Simulation summary

formula & symmetry & system & theory & remark & result & measured \\
\hline
Au2 Cs3 Ge8 Rb3 & Pmm2 & - & DFT-PBEsol & - & mean electron effective mass 0.55 m_e & - \\
Sb4SeS2Te3 & Cm & - & SevenNet-l3i5 (machine-learned potential) & - & formation energy -0.2 eV/atom & - \\
brownmillerite Sr$_2$In$_2$O$_5$ & Ima2 & P atom occupying an O lattice site (site 3 of 3), 5% P-doped & PBEsol+D3(BJ) & - & theoretical widest gap near the Fermi level 0.243 eV; theoretical gap between filled and empty levels 0.226 eV & - \\
nadorite (PbSbO$_2$Cl) & - & Cu atom occupying a Pb lattice site, sublattice concentration 1/6 & DFT-PBE & - & lattice constant a 5.626 Å; lattice constant b 12.66 Å; lattice constant c 5.485 Å; mean distance from the doped site to its 4 nearest neighbours 1.976 Å; change in volume per atom -0.938 % & - \\
Pd1 Se2 & Pa$\bar{3}$ & Cu atom occupying a Pd lattice site, sublattice concentration 1/8 & DFT-PBEsol & - & density of states within about 0.4 eV of the Fermi level 0.561 states/eV per atom & - \\
Al3 As4 Ga5 N3 Sb1 & P3m1 & - & DFT (LDA) & - & density 5.107 g/cm³; mean distance to the nearest neighbour 2.170 Å; lattice constant a 3.686 Å; lattice constant c 24.68 Å; mean distance from As to its 4 nearest neighbours 2.364 Å; mean distance from Sb to its 4 nearest neighbours 2.595 Å & - \\
4H-SnS$_2$ & P6$_3$mc & ultrathin sheet, thickness 1 layer & r²SCAN+D3(BJ) & - & theoretical band gap 2.0 eV & bulk SnS2 (4-layer polytype, P63mc): band gap 2.22 eV (optical absorption) \\
Mg1 N4 Si2 Zn1 & Pc & - & DFT-PBEsol & doubtful: it includes the strain energy of another functional's geometry & energy of mixing from MgSiN2 and ZnSiN2 in the Pna21 structure -3.125 meV/atom & - \\
Al1 As6 Ga3 In2 & P31m & - & PET-OMAD-S+D3(BJ) (machine-learned potential) & - & formation energy -0.2 eV/atom & - \\
2H-CuGaO$_2$ & - & neutral Ga vacancy, 32-atom simulation cell, with respect to the elemental phases & DFT-PBEsol & - & formation energy 6.9 eV & - \\
Al1 O3 Sc1 & R32 & Zn atom occupying an Al lattice site, sublattice concentration 1/8 & PBEsol+U & - & net spin moment of the cell 0.991 μB; largest spin moment on one atom 0.099 μB & - \\
hexagonal Ti$_5$Si$_3$ & - & Ge atom occupying a Si lattice site, 16.7% Ge-doped & optB88-vdW & - & density of states within about 0.4 eV of the Fermi level 0.720 states/eV per atom & - \\
C2 Cr1 Ti1 & R$\bar{3}$m & neutral interstitial C, 28-atom simulation cell, with respect to the elemental phases & DFT-PBEsol & - & formation energy 3.3 eV & - \\
S4 Se1 Sn3 Te3 Ti1 & Cm & - & DFT-r2SCAN & - & volume 27 Å³/atom & - \\
Se2 Ti1 & - & ultrathin sheet & DFT-r2SCAN & - & density of states within about 0.4 eV of the Fermi level 0.202 states/eV per atom & - \\
N2 Ti1 Zr1 & P4/mmm & (110)-oriented surface, 4.5 Å thick film & DFT-PBEsol & - & density of states within about 0.2 eV of the Fermi level 0.544 states/eV per atom & - \\
Mo3 N4 W1 & P$\bar{3}$m1 & neutral N vacancy (next to 3 Mo and 3 W), supercell of 32 atoms & DFT-PBEsol & - & density of states within about 0.4 eV of the Fermi level 0.419 states/eV per atom & - \\
Ag1 Li1 & - & (110) thin film, thickness ≈ 11 Å & DFT-r2SCAN & - & density of states within about 0.2 eV of the Fermi level 0.293 states/eV per atom & - \\
Ga4Se3S & Cm & - & rVV10 & - & volume 25 Å³/atom & - \\
Al1 In7 N8 & Cm & neutral interstitial In, 32-atom simulation cell, with respect to the elemental phases & r²SCAN+D3(BJ) & doubtful: it includes the strain energy of another functional's geometry & formation energy 6.4 eV & - \\
half-Heusler ZrPdSn & - & neutral Sn vacancy, supercell of 24 atoms & DFT-r2SCAN & - & mean outward shift of the defect site's first shell of neighbours 0.030 Å; largest shift of a host atom 0.030 Å & - \\
Hf1 N1 Ti1 & Pmn2$_1$ & (100)-oriented surface, 7.9 Å thick film & BLYP & - & work function 2.4 eV & - \\
As3 Fe2 Mn3 Ru1 & Amm2 & - & DFT-r2SCAN & - & density of states within about 0.4 eV of the Fermi level 0.432 states/eV per atom; spin polarisation near the Fermi level 2.13 %; largest spin moment on one atom 3.627 μB & - \\
AuCuSn2 & P-3m1 & (11-20) surface, 8.5 Å film & DFT-PBE & - & work function 4.6 eV & - \\